Simulation summary

compound & space group & case & expt. & method & remark & result \\
\hline
orthorhombic CdHgAsBr & Pmma & isolated sheet, 1 layer thick & - & HSE06+D3 & - & computed energy gap 2.25 eV \\
rhombohedral CaSb & R3m & - & - & PBEsol & - & average volume per atom 31.8 Å³ per atom \\
Ta$_{5}$W$_{4}$Zn & - & (101) surface slab, thickness ≈ 13 Å, indexed as {510} in the underlying cubic cell & - & HSE06 & - & work function Φ 3.93 eV \\
orthorhombic La$_{3}$Pt$_{2}$NiZnSn$_{2}$ & Amm2 & (010) surface plane, 12.9 Å slab & - & PBEsol & doubtful: the average over energy may be far from the value at the Fermi level itself, and can even change the other way & mean density of states in a window of roughly ±0.2 eV centred on E$_{F}$ 0.707 states/eV per atom \\
hexagonal La$_{3}$NiInS$_{7}$ & P6$_{3}$ & - & - & HSE06 & not the ground state & computed widest gap in the density of states around E$_{F}$ 2.668 eV; computed E$_{gap}$ (HOMO-LUMO) 2.668 eV; maximum spin magnetic moment on a single atom 1.516 μB \\
cubic In$_{6}$Ga$_{2}$PtO$_{8}$ & Fm$\bar{3}$m & Tl$_{In}$ defect, substitution level 1/12 & - & r²SCAN & - & unit-cell parameter a 10.06 Å; average distance from the impurity site to the 5 nearest atoms 2.415 Å; atomic volume change ΔΩ/Ω$_{0}$ 0.796 % \\
orthorhombic Sr$_{2}$SnO$_{4}$ & Cmce & (110) surface plane, 7.8 Å slab & - & HSE06 & - & mean nearest-neighbour (NN) spacing 2.101 Å; distance between the top and bottom atomic planes of the slab 6.950 Å; separation of the closest pair of atoms 1.940 Å \\
rhombohedral Mg$_{3}$V$_{2}$O$_{8}$ & R$\bar{3}$m & (0001) surface plane, 13.7 Å slab & - & TASK & - & conduction band minimum below the vacuum level 5.20 eV \\
In7P2As4Sb & R3m & - & - & r²SCAN & - & unit-cell parameter a 4.323 Å; c-axis length 74.25 Å \\
orthorhombic MoWTe$_{4}$ & Pmn2$_{1}$ & - & - & PET-MAD-S 1.6 (machine-learned potential) & doubtful: it includes the strain energy of another functional's geometry & mixing enthalpy with respect to P21/m MoTe$_{2}$ and P21/m WTe$_{2}$ 4.072 meV/atom \\
orthorhombic SrIrSi$_{2}$Ge & Fmm2 & - & - & PET-MAD-S 1.6 (machine-learned potential) & - & average volume per atom 18.9 Å³ per atom \\
KOsF6 & R-3 & (11-20) surface, 11.3 Å film & - & r²SCAN & - & net spin moment 0.38 μB per atom \\
karelianite (V$_{2}$O$_{3}$) & - & Pt$_{V}$ defect, substitution level 1/16 & - & HSE06 & - & substitution energy E$_{sub}$ 8.03 eV \\
rhombohedral Pt$_{2}$NiSi$_{4}$ & R$\bar{3}$m & V$_{Si}$ (q = 0) defect (9-fold site), 28-atom simulation cell & - & rev-vdW-DF2 & - & mean density of states in a window of roughly ±0.4 eV centred on E$_{F}$ 0.361 states/eV per atom \\
Sc3Zn4Si2 & P-62m & - & - & PET-OMat-S (machine-learned potential) & - & Hill shear modulus 57.63 GPa; Young's modulus (Voigt–Reuss–Hill average) 142.2 GPa; elastic stiffness coefficient c$_{11}$ 145.7 GPa; elastic stiffness coefficient c$_{12}$ 51.20 GPa; elastic stiffness coefficient c$_{13}$ 62.14 GPa; elastic stiffness coefficient c$_{33}$ 160.5 GPa \\
tetragonal Nb$_{4}$Ir$_{5}$ & I4/mmm & - & - & PBEsol+DMFT & - & highest long-lived on-site d-electron moment in the paramagnetic (PM) phase 0.086 μB; highest instantaneous on-site magnetic moment of the d electrons 1.710 μB; ratio of the quasiparticle effective mass to the band mass 1.070 \\
tetragonal UCoGa$_{5}$ & P4/mmm & Co$_{i}$ (q = 0) defect, 28-atom simulation cell & - & r²SCAN & - & mean density of states in a window of roughly ±0.4 eV centred on E$_{F}$ 0.542 states/eV per atom; electron spin polarization in an energy window around E$_{F}$ 10.83 %; maximum spin magnetic moment on a single atom 2.060 μB \\
hexagonal Sc$_{6}$PtTe$_{2}$ & P$\bar{6}$2m & (10$\bar{1}$0) surface plane, 20.1 Å slab & - & HSE06 & - & mean density of states in a window of roughly ±0.2 eV centred on E$_{F}$ 0.782 states/eV per atom \\
trigonal CaInGaF$_{6}$ & P312 & - & - & DD-r²SCANH & - & computed widest gap in the density of states around E$_{F}$ 6.711 eV; computed E$_{gap}$ (HOMO-LUMO) 6.711 eV \\
ZrCuSi2 & P4/nmm & (100) surface, 3.7 Å film & - & LDA & - & mean density of states in a window of roughly ±0.2 eV centred on E$_{F}$ 0.694 states/eV per atom \\
NbMo$_{2}$Se$_{4}$Te$_{2}$ & - & Te$_{Se}$ (q = 0) defect (next to 2 Mo and 1 Nb) in a sheet, 27-atom simulation cell & - & PBEsol & doubtful & work function Φ 5.00 eV \\
cubic V$_{3}$Ga$_{2}$N & P4$_{1}$32 & - & a = 6.62 Å (cubic) & r²SCAN & - & unit-cell parameter a 6.557 Å \\
rhombohedral Hf$_{6}$NO & R$\bar{3}$ & - & - & HISS & - & computed energy gap 0.00 eV \\
monoclinic HfZrS$_{3}$Te & Pm & isolated sheet, 2-layer & - & rev-vdW-DF2 & - & mean density of states in a window of roughly ±0.2 eV centred on E$_{F}$ 0.187 states/eV per atom \\
Sc3Ir2NiSn3 & P31m & neutral Sn vacancy, 27-atom cell, from the pure elements & - & LAK & doubtful: it includes the strain energy of another functional's geometry & formation energy 2.23 eV \\
Ti4AlSnC2 & P-6m2 & (11-20) surface, 4.6 Å film & - & r²SCAN & - & mean density of states in a window of roughly ±0.2 eV centred on E$_{F}$ 0.667 states/eV per atom \\
Heusler TiCo$_{2}$Sn & - & - & ordered moment = 1.03 μB (for Co, Moment per Co) & LDA & - & mean density of states in a window of roughly ±0.2 eV centred on E$_{F}$ 0.899 states/eV per atom; ⟨v$_{F}$⟩ 1.889 10⁵ m/s; electron spin polarization in an energy window around E$_{F}$ -16.95 %; maximum spin magnetic moment on a single atom 0.785 μB \\
tetragonal Y$_{3}$PdCu$_{2}$ & P4/mmm & V$_{Y}$ (q = 0) defect (next to 4 Cu and 4 Pd), 24-atom simulation cell & - & r²SCAN & - & mean radial displacement of the defect's first coordination shell (positive outward) 0.336 Å; max. displacement of host atoms 1.061 Å \\
tetragonal Mn$_{2}$Au$_{3}$Al & P4mm & Pt$_{Au}$ defect (next to 4 Al, 1 Au and 5 Mn), substitution level 1/12 & - & r²SCAN+rVV10 & - & mean density of states in a window of roughly ±0.4 eV centred on E$_{F}$ 0.284 states/eV per atom; electron spin polarization in an energy window around E$_{F}$ -2.47 %; cell spin magnetic moment 34.49 μB; maximum spin magnetic moment on a single atom 4.266 μB \\
tetragonal AlBN$_{2}$ & P$\bar{4}$m2 & (100) surface plane, 12.6 Å slab & - & r²SCAN & - & computed lowest direct bandgap 2.974 eV \\
monoclinic Ca$_{2}$Pd$_{2}$Ga & C2/c & (010) surface plane, 8.5 Å slab & - & r²SCAN & - & mean nearest-neighbour (NN) spacing 2.658 Å; distance between the top and bottom atomic planes of the slab 7.201 Å; separation of the closest pair of atoms 2.458 Å \\
NiPtO3 & R-3 & - & - & r²SCAN & not the ground state & m$_{e}$* 2.02 m_e \\